Computed values

Within DFT (r2SCAN), AlCd3O6Sc (space group R3m, #160) (at 4 GPa) is found to have a calculated minimum direct band gap of 1.153 eV.
Within evGW@r2SCAN, ordered Ga0.5Al1.5NP (space group Pm, #6) (+4.5% uniaxial strain parallel to [001]) is found to have a calculated minimum direct band gap of 2.020 eV.
KTlS3 (space group Cmc21) (+3.38% shear strain between [001] and [010]) was studied in hybrid DFT (HSE06), where its calculated minimum direct band gap equals 1.821 eV.
CaO2 (space group C2/c) (-4.5% biaxial strain in the (001) plane) was studied in r2SCANh, where its calculated minimum direct band gap equals 4.686 eV.
γ-dicalcium silicate was studied in r2SCAN+D3(BJ), where its calculated minimum direct band gap equals 4.981 eV.
Within evGW0@r2SCAN, ordered In0.6Al0.4As (space group R3m, #160) (+3% uniaxial strain parallel to [0001]) is found to have a calculated minimum direct band gap of 0.822 eV.
Within hybrid DFT (HSE06), BaBrO6RbSr (space group R3m, #160) (keeping the RbBaSrO6I lattice) is found to have a calculated minimum direct band gap of 2.544 eV.
Within TPSSh, tellurium disulfide (TeS2) (space group P-3m1, #164) (biaxial ε_∥ = -1.5%, (0001) plane) is found to have a calculated minimum direct band gap of 0.912 eV.
Within DD-r2SCANH, BaO8P2Si (space group C2/m, #12) (at 1.5 GPa) is found to have a calculated minimum direct band gap of 9.723 eV.
Ag2ZnSiSSe3 (space group Cm) (-2.4% biaxial strain in the (100) plane) was studied in r2SCAN+D3(BJ), where its calculated minimum direct band gap equals 1.298 eV.
Within evGW0@r2SCAN, GaBNP (space group Pmc21) (-2.4% uniaxial strain along [100]) is found to have a calculated minimum direct band gap of 1.639 eV.
gallium arsenate (GaAsO4) (space group C222_1, #20) was studied in hybrid DFT (HSE06), where its calculated minimum direct band gap equals 5.323 eV.
ordered In0.75Ga0.25Se0.75S0.25 (space group Cm, #8) (+1.5% uniaxial strain parallel to [001]) was studied in HSE06+D3(BJ), where its calculated minimum direct band gap equals 1.239 eV, its E_strained − E_unstrained equals 1.299 meV per atom and its axial stress under uniaxial loading (tensile positive) equals 1.055 GPa.
Within vdW-DF3-opt2, C3GeSi4 (space group I-42m, #121) (-0.5% uniaxial strain parallel to [110]) (remark: doubtful: the gap is so narrow that the bands may be crossed or inverted) is found to have a calculated minimum direct band gap of 0.144 eV.
Measurements on unstrained Cu2ZnGeS4 (I-4) find a band gap of 2.25 eV (single crystal, spectroscopic ellipsometry at room temperature). Within hybrid DFT (HSE06), kesterite copper zinc germanium sulfide (biaxial ε_∥ = -1.5%, (110) plane) is found to have a calculated minimum direct band gap of 2.057 eV, an E_strained − E_unstrained of 3.936 meV per atom and a mean in-plane stress σ_∥ (positive = tensile) of -2.249 GPa.
Within DFT (LDA), O6PtSeSr (space group P312, #149) is found to have a calculated minimum direct band gap of 2.210 eV.
Ba4InSb4Tl3 (space group Cm, #8) was studied in hybrid DFT (HSE06), where its calculated minimum direct band gap equals 1.285 eV.
NaO8SbW2 (space group I-4, #82) was studied in hybrid DFT (HSE06), where its calculated minimum direct band gap equals 3.917 eV.
Within CAM-B3LYP, AsB2Sb (space group P-4m2, #115) is found to have a calculated minimum direct band gap of 4.275 eV.
Within HSE12s, AuCaH3 (space group R3m, #160) is found to have a calculated minimum direct band gap of 2.726 eV and a hole conductivity effective mass (directional harmonic mean) of 0.569 m_0.
sulfur dioxide (SO2) (space group Fdd2, #43) was studied in DFT-PBEsol, where its calculated minimum direct band gap equals 3.017 eV.
calcite CaCO3 (space group R-3c) (+0.75% biaxial strain in the (10-10) plane) was studied in evGW0@r2SCAN, where its calculated minimum direct band gap equals 8.743 eV.
Within DFT-PBEsol, Mg2O3Sr (space group Immm, #71) (keeping the BaMg2O3 lattice) is found to have a calculated minimum direct band gap of 2.886 eV.
Within LC-ωPBE, ordered LiMg0.5Hg0.5Sb (space group P-4m2, #115) is found to have a calculated minimum direct band gap of 4.737 eV.